Calculated properties

Calculations on CaO3 (Aea2, no. 41) with QSGW with the vertex yield a band gap by QSGW with the vertex of 6.91 eV and a least direct gap by QSGW with the vertex of 6.91 eV.

Calculations on ZnInPSe (R3m, no. 160) with QSGW with the vertex yield a band gap by QSGW with the vertex of 1.95 eV and a least direct gap by QSGW with the vertex of 1.95 eV.

Calculations on Cd2SnSiP4 (I-4, no. 82) with QSGW with the vertex yield a band gap by QSGW with the vertex of 1.98 eV and a least direct gap by QSGW with the vertex of 1.98 eV.

Calculations on AgIn2PSe2 (I-4m2, no. 119) with QSGW with the vertex yield a band gap by QSGW with the vertex of 1.08 eV and a least direct gap by QSGW with the vertex of 1.08 eV.

Calculations on Zn2Al2S5 (C2, no. 5) with QSGW with the vertex yield a band gap by QSGW with the vertex of 4.82 eV and a least direct gap by QSGW with the vertex of 4.82 eV.

With QSGW with the vertex, we obtain for SrCa2P2 (P-3m1, no. 164) a band gap by QSGW with the vertex of 2.82 eV and a least direct gap by QSGW with the vertex of 3.13 eV.

Calculations on ZnSnGeAsP (P1, no. 1) with QSGW with the vertex yield a band gap by QSGW with the vertex of 0.42 eV and a least direct gap by QSGW with the vertex of 0.69 eV.

Calculations on chalcopyrite BeGeP2 with QSGW with the vertex yield a band gap by QSGW with the vertex of 1.87 eV and a least direct gap by QSGW with the vertex of 2.14 eV.

Calculations on Ag2CdSiSe3S (Cm) with QSGW with the vertex yield a band gap by QSGW with the vertex of 1.93 eV and a least direct gap by QSGW with the vertex of 2.04 eV.

With QSGW with the vertex, we obtain for CuSbS (Pnma, no. 62) a band gap by QSGW with the vertex of 0.64 eV and a least direct gap by QSGW with the vertex of 0.69 eV.

Calculations on NaInGeSe4 (I-4, no. 82) with QSGW with the vertex yield a band gap by QSGW with the vertex of 3.24 eV and a least direct gap by QSGW with the vertex of 3.24 eV.

As measured, ScNbO4 (P2/c) has an optical gap of 4.8 eV (from a fit with excitons, not a Tauc plot, at room temperature, by diffuse reflectance, on a powder) and a band gap of 4.8 eV (monoclinic wolframite-type, powder, UV-vis diffuse reflectance). Calculations on monoclinic wolframite scandium niobate with QSGW with the vertex yield a band gap by QSGW with the vertex of 6.20 eV and a least direct gap by QSGW with the vertex of 6.25 eV.